DFT results

cubic Sc2RhGa (Fm-3m)
functional: r²SCAN
incompressibility: 116 GPa

hexagonal ScAl3C3 (P63/mmc)
functional: r²SCAN
average volume per atom: 12 Å³/atom
observed: volume = 11.68 Å³/atom (diffraction)

monoclinic Ba7SnNb4V4O24 (C2)
functional: HSE
maximum atomic magnetic moment μ_max: 1.51 μ_B
magnetic polarization J: 0.00 T
lowest energy among non-FM spin configurations, referenced to FM: -10 meV per magnetic atom

monoclinic Cu2CdSiSeS3 (Cm)
functional: HSE
enthalpy of formation: -0.6 eV/atom

rhombohedral Ba3H5I (R3m)
functional: r2SCAN+rVV10
enthalpy of formation: -0.9 eV/atom

orthorhombic Bi2SiO5 (Cmc21), Sb at the Si position (SbSi)
functional: the study of a defect (r2SCAN, against HSE06's band edges)
E_f(defect) at E_F = (E_V + E_C)/2 for the most favorable chemical potentials: 1.69 eV

rhombohedral Hf4NbN5 (10-14) surface (R-3m)
functional: r²SCAN
γ_surf: 1.9 J m⁻²

Tb5SiSe5 (C2/m), (20-1) surface
functional: r2SCAN+rVV10
γ_surf: 0.8 J m⁻²

triclinic Mg3Cr8SbF48 (P-1)
functional: r2SCAN+U+rVV10
enthalpy of formation: -2.6 eV/atom

monoclinic Y3Hf4N8 (C2/m)
functional: r²SCAN
magnetization M: 0.0 μB per atom

orthorhombic PrAsO (011) surface (Imm2)
functional: r²SCAN
r2SCAN molecular adsorption energy of NH3: -0.72 eV

Y3Ag3Ga8 (Immm)
functional: r²SCAN
enthalpy of formation: -0.5 eV/atom

monoclinic ZnInGaO4 (100) surface (C2/m)
functional: r²SCAN
ionization potential: 6.9 eV

trigonal CdZn4Te5 (P3m1)
functional: r2SCAN+rVV10
remark: no self-trapped carrier was found
self-trapped hole (STH) binding energy: 0.00 eV

PuPS4 (P-1)
functional: r2SCAN+rVV10
barrier height for layer gliding: 5.69 meV/Å²
barrier height for layer gliding (at the higher-barrier gap where there are two): 5.69 meV/Å²

tetragonal KLiTe (P4/nmm)
functional: r²SCAN
average volume per atom: 30 Å³/atom
observed: volume = 30.12 Å³/atom (diffraction)